How well do first-principles methods describe K2Sb4S7 (C2/c)?

### Volume
| source | value | notes |
|---|---|---|
| r2SCAN+rVV10 | 26.91 Å³/atom | calculated |
| DFT (r2SCAN) | 27.98 Å³/atom | calculated |
| DFT (PBEsol) | 26.49 Å³/atom | calculated |
| PET-OMAD-S (machine-learned potential) | 26.45 Å³/atom | calculated |
| HSE06+D3 | 25.31 Å³/atom | calculated |
| measured | 27.20 Å³/atom | diffraction |